We ran r2SCAN on Sr2P2O7 in Pnma (remark: without LO-TO splitting) and found that its highest optical phonon frequency at Γ is 1194 cm^-1.
When monoclinic Li8Bi2PdO10 (lithium bismuth palladium oxide) in C2/m is calculated with r2SCAN (remark: without LO-TO splitting), the highest optical phonon frequency at Γ is 648 cm^-1.
We ran r2SCAN+rVV10 on monoclinic HgC4N2H4Cl2 in C2/m (remark: without LO-TO splitting) and found that its highest optical phonon frequency at Γ is 3189 cm^-1.
When tetragonal MgSnN2 (magnesium tin nitride) in I-42d is calculated with r2SCAN (remark: without LO-TO splitting), the highest optical phonon frequency at Γ is 657 cm^-1.
When rhombohedral Sr3LaTa3O12 (strontium lanthanum tantalum oxide) in R3m is calculated with r2SCAN (remark: has imaginary modes; without LO-TO splitting), the highest optical phonon frequency at Γ is 895 cm^-1.
When patrónite (S4V) is calculated with r2SCAN+rVV10 (remark: without LO-TO splitting), the highest optical phonon frequency at Γ is 570 cm^-1.
We ran r2SCAN+rVV10 on monoclinic Ag2In2SeTe3 in C2 (remark: without LO-TO splitting) and found that its highest optical phonon frequency at Γ is 196 cm^-1.
When HfVGe in I4/mmm is calculated with r2SCAN (remark: without LO-TO splitting), the highest optical phonon frequency at Γ is 296 cm^-1.
We ran r2SCAN on thenardite-type Ag2O4S (remark: without LO-TO splitting) and found that its highest optical phonon frequency at Γ is 1082 cm^-1.
We ran r2SCAN+rVV10 on Sr2AlGeP in P21/m (remark: without LO-TO splitting) and found that its highest optical phonon frequency at Γ is 473 cm^-1.
When Nd3MnAlS7 in P63 is calculated with r2SCAN (remark: without LO-TO splitting), the highest optical phonon frequency at Γ is 479 cm^-1.
When orthorhombic Ba2CoF6 (barium cobalt fluoride) in Cmce is calculated with r2SCAN+U (remark: without LO-TO splitting), the highest optical phonon frequency at Γ is 440 cm^-1.
When Al10Si2O19 in Pm is calculated with r2SCAN (remark: without LO-TO splitting), the highest optical phonon frequency at Γ is 1239 cm^-1.
When orthorhombic CsGdHgSe3 (cesium gadolinium mercury selenide) in Cmcm is calculated with r2SCAN+rVV10 (remark: without LO-TO splitting), the highest optical phonon frequency at Γ is 196 cm^-1.
When TlCu(CO3)(OH) in P63/m is calculated with r2SCAN+rVV10 (remark: without LO-TO splitting), the highest optical phonon frequency at Γ is 3766 cm^-1.
We ran r2SCAN+rVV10 on orthorhombic Ba2MgP2 (barium magnesium phosphide) in Cmc21 (remark: without LO-TO splitting) and found that its highest optical phonon frequency at Γ is 288 cm^-1.
When BiMnO3 in Pnma is calculated with r2SCAN+U (remark: without LO-TO splitting), the highest optical phonon frequency at Γ is 540 cm^-1. Experimentally, BiMnO3 (monoclinic distorted perovskite, C2/c) has a highest zone-centre phonon of 635 cm⁻¹ (single crystal, 300 K, Raman).
When orthorhombic CuZrTiO5 (copper zirconium titanium oxide) in P212121 is calculated with r2SCAN (remark: without LO-TO splitting), the highest optical phonon frequency at Γ is 754 cm^-1.
We ran r2SCAN on trigonal BiMgO6Te in P-31c (remark: has imaginary modes; without LO-TO splitting) and found that its highest optical phonon frequency at Γ is 677 cm^-1.
When tetragonal ILiO3 in P42/n is calculated with r2SCAN (remark: without LO-TO splitting), the highest optical phonon frequency at Γ is 843 cm^-1. Experiment gives ILiO3 (P63) a highest zone-centre phonon of 848 cm⁻¹ (single crystal, E1 polar mode, Raman).
We ran r2SCAN on rhombohedral Rb2KAl3F12 (rubidium potassium aluminum fluoride) in R-3m (remark: has imaginary modes; without LO-TO splitting) and found that its highest optical phonon frequency at Γ is 713 cm^-1.
We ran r2SCAN on triclinic Li8TaO6 (lithium tantalum oxide) in P-1 (remark: without LO-TO splitting) and found that its highest optical phonon frequency at Γ is 697 cm^-1.
We ran r2SCAN on CaAg2P4O12 in P4/nbm (remark: without LO-TO splitting) and found that its highest optical phonon frequency at Γ is 1249 cm^-1.
When tetragonal Ba4ZrAs4 (barium zirconium arsenide) in P42/nmc is calculated with r2SCAN+rVV10 (remark: without LO-TO splitting), the highest optical phonon frequency at Γ is 257 cm^-1.
When Li3Sr2NbN4 in Pnnm is calculated with r2SCAN (remark: without LO-TO splitting), the highest optical phonon frequency at Γ is 802 cm^-1.
When monoclinic MgMn2O12Si4 in C2 is calculated with r2SCAN+U (remark: without LO-TO splitting), the highest optical phonon frequency at Γ is 1077 cm^-1.
When monoclinic CuGeO3 in P21/c is calculated with r2SCAN (remark: without LO-TO splitting), the highest optical phonon frequency at Γ is 771 cm^-1. In experiments on CuGeO3 (orthorhombic, Pmma), the highest zone-centre phonon is 880 cm⁻¹ (powder, 300 K, FT-Raman spectroscopy).
We ran r2SCAN on monoclinic Ba3N7P3 in P2/c (remark: without LO-TO splitting) and found that its highest optical phonon frequency at Γ is 1102 cm^-1.
We ran r2SCAN+rVV10 on GeP in R3m (remark: without LO-TO splitting) and found that its highest optical phonon frequency at Γ is 379 cm^-1. Experimentally, GeP (C2/m) has a highest zone-centre phonon of 375 cm⁻¹ (single crystal, polarised Raman).
When pre-perovskite O3PbTi in I4/m is calculated with r2SCAN (remark: without LO-TO splitting), the highest optical phonon frequency at Γ is 838 cm^-1. As measured, O3PbTi (tetragonal perovskite, P4mm) has a highest zone-centre phonon of 626.8 cm⁻¹ (ceramic, 300 K, unpolarised Raman).
We ran r2SCAN+rVV10 on KAs in P212121 (remark: without LO-TO splitting) and found that its highest optical phonon frequency at Γ is 216 cm^-1.
When triclinic HNaO7P2Zn in P-1 is calculated with r2SCAN (remark: without LO-TO splitting), the highest optical phonon frequency at Γ is 2202 cm^-1.